Computed values

At the r2SCAN+rVV10 level, Ba2Sn3Sb6 (Pnma) shows a bulk modulus of 34 GPa.
In experiments on FePO4 (P3121), the bulk modulus is 24.2 GPa (high-pressure neutron powder diffraction). At the r2SCAN+U level, olivine iron phosphate (Pnma) shows a bulk modulus of 61 GPa.
According to r2SCAN+rVV10, Sn2As2Te5 (P-3m1) has a bulk modulus of 40 GPa.
At the r2SCAN level, BaHf4N6 (C2/m) shows a bulk modulus of 149 GPa.
According to r2SCAN+rVV10, double perovskite Sr2YSbO6 has a bulk modulus of 149 GPa.
According to r2SCAN, Rh2SnAs (Pmn2_1) has a bulk modulus of 159 GPa.
According to r2SCAN, Mn4Co3 (I4/mmm) has a bulk modulus of 162 GPa.
According to r2SCAN, Ta13Cr3 (Amm2) has a bulk modulus of 174 GPa.
At the r2SCAN level, α-CoSn3 shows a bulk modulus of 51 GPa.
According to PBEsol, LiCrTi2N4 (Imma) has a bulk modulus of 232 GPa.
According to r2SCAN, Sr4Nb3O10 (I4/mmm) has a bulk modulus of 164 GPa.
According to r2SCAN+rVV10, ThHS (I4/mmm) has a bulk modulus of 101 GPa.
According to r2SCAN+rVV10, AsTeSe2 (P1) has a bulk modulus of 9 GPa.
According to r2SCAN, alpha-gallium phosphate (P3_121) has a bulk modulus of 42 GPa.
Experiment gives AgInSe2 (I-42d) a bulk modulus of 42 GPa (chalcopyrite). At the r2SCAN level, chalcopyrite AgInSe2 (I-42d) shows a bulk modulus of 51 GPa.
At the PBEsol level, BiCo2O6 (P-31m) shows a bulk modulus of 136 GPa.